Simulation summary

Crystal  Symmetry  Case  Theory  Remark  Result  experimental value
Mn6Te5S  R3  -  r2SCAN+rVV10  -  magnetic moment 0.00 μ_B/atom  -
NaRuS2  P-3m1  -  r2SCAN-L  -  formation energy -0.75 eV atom⁻¹  -
Na2I3BrF2  I4mm  -  PET-MAD-S 1.6 (machine-learned potential)  -  formation energy -1.38 eV atom⁻¹  -
C7H8Cl2O4  C2  external pressure of 4 GPa  HSE06+D3  -  lattice parameter a 13.56 Å; b-axis length 8.458 Å; cell parameter along the c axis 9.171 Å; ρ_calc 1.921 g cm⁻³; ⟨dNN⟩ 1.213 Å; shortest Cl–neighbor distance in the first coordination shell 1.734 Å  C7H8Cl2O4 (C2): a = 14.253, b = 8.979, c = 9.711 Å (single crystal, 100 K, single-crystal X-ray diffraction, on the paper's own axes)
CrWB4  P6/mmm  -  PET-OMat-S (machine-learned potential)  -  volume per atom 8.2 A^3/atom  -
Y2Sn3  Cmcm  -  AM05  -  theoretical band-gap energy 0.00 eV  -
CCl3F3Si  C2/m  -  r2SCAN0  -  theoretical band-gap energy 8.99 eV  -
V2ReS3Se3  Cm  at the lattice parameters of Mo2ReS3Se3  SOGGA  -  average DOS within approximately ±0.2 eV of the Fermi level 0.322 states/eV per atom; spin polarisation near the Fermi level -28.86 %; maximum atom-resolved spin moment 0.469 μB  -
NbRu2Cu3Al2  P3m1  -  PBEsol  -  average DOS within approximately ±0.2 eV of the Fermi level 0.421 states/eV per atom  -
Y4RuNi3  I4/mmm  I4/mmm chemical order, 50% hetero-pairs  PBEsol  -  longitudinal wave velocity of the polycrystalline aggregate 4.665 km/s; polycrystalline transverse sound velocity 2.359 km/s; elastic-constant Debye temperature TD 297.0 K  -
KRhSe2  R-3m  -2% axial strain in the [0001] direction  PBEsol+DMFT  -  max. long-lived d moment (PM state) 0.006 μB; largest unscreened (instantaneous) d-shell local moment 1.167 μB  -
Au3Cu3Sn2  Pmmm  -  r2SCAN  without LO-TO splitting  highest Γ-point phonon frequency 161 1/cm  -
LuMg2La  Fm-3m  -  r2SCAN  -  volume per atom 28.5 A^3/atom  -
PbSrTi2O6  P4/mmm  external pressure of 4 GPa  optB88-vdW  -  theoretical band-gap energy 1.92 eV  Pb0.5Sr0.5TiO3 (alloy): optical gap 3.55 eV (film)
TiAuIn2  P4/mmm  -  MACE-MPA-0 (machine-learned potential)  -  formation energy -0.22 eV atom⁻¹  -
Sc4Fe2O  I4/mmm  -  r2SCAN  -  theoretical band-gap energy 0.00 eV  -
La2PdAuAg4  P1  -  PBEsol  -  average DOS within approximately ±0.4 eV of the Fermi level 0.358 states/eV per atom  -
Hf2TiS4Se2  P-3m1  at the lattice parameters of Hf2SnS4Se2  r2SCAN+D3(BJ)  -  ⟨dNN⟩ 2.562 Å; mean distance d_avg of the 6 nearest atoms from the Ti site 2.584 Å  -
SnSi4O9  C2  -  MACE-MPA-0 (machine-learned potential)  -  G_VRH 55.04 GPa; VRH Young's modulus 141.6 GPa; Poisson's ratio from the Hill-averaged bulk and shear moduli 0.286; longitudinal wave velocity of the polycrystalline aggregate 6.886 km/s; polycrystalline transverse sound velocity 3.769 km/s; elastic-constant Debye temperature TD 554.6 K  -
In4Pd6SnPb  C2/m  (100) plane strained biaxially by +1%  HSE06  -  theoretical band-gap energy 0.00 eV  -
Sn3STe2  C2/m  at the lattice parameters of Ge3STe2  HSE06  -  theoretical band-gap energy 0.00 eV  -
Y6Ir4AgAu  I4/mmm  -  PBEsol  -  average DOS within approximately ±0.4 eV of the Fermi level 0.576 states/eV per atom  -
Zn4SSePo2  I-42m  +1% axial strain in the [110] direction  r2SCAN  -  strain energy per atom 0.520 meV per atom; uniaxial tensile stress (negative in compression) 0.689 GPa  -
HfCuSn  P63mc  -  PET-OMat-S (machine-learned potential)  -  formation energy -0.26 eV atom⁻¹  -
WMoS3Se  -  sheet, -1% uniaxial strain in its plane, at right angles to a shortest lattice vector  mTASK  -  hole conductivity effective mass (directional harmonic mean) 0.445 m₀  -
Ti2TaW5  P42/mmc  -  r2SCAN  -  volume per atom 16.1 A^3/atom  -
zircon-type LaVO4  -  +1% axial strain in the [100] direction  TPSS  -  electron band mass 1.25 m₀  -
Ge5S2SeTe2  R-3m  -  r2SCAN  -  formation energy -0.06 eV atom⁻¹  -
Li8Ba2Bi3Sb  Pm  -  r2SCAN  doubtful: it includes the strain energy of another functional's geometry  formation energy -0.85 eV atom⁻¹  -
Ba2TiNbO6  P4/mmm  -  MACE-MPA-0 (machine-learned potential)  -  lowest optical-branch frequency at the BZ center (negative for an imaginary mode) -98.75 1/cm  -
Ca2LaPt2PdGe3  Amm2  -  PBEsol  doubtful: the result may have an error that comes from the set-up or the analysis  average first-shell bond length around the Ge site 2.887 Å  -
α-Ta  -  sheared by +3.38% between the [001] and [110] axes  r2SCAN  -  average DOS within approximately ±0.2 eV of the Fermi level 1.300 states/eV per atom; mean Fermi speed 6.028 10⁵ m/s; strain energy per atom 4.210 meV per atom; τ 2.315 GPa  -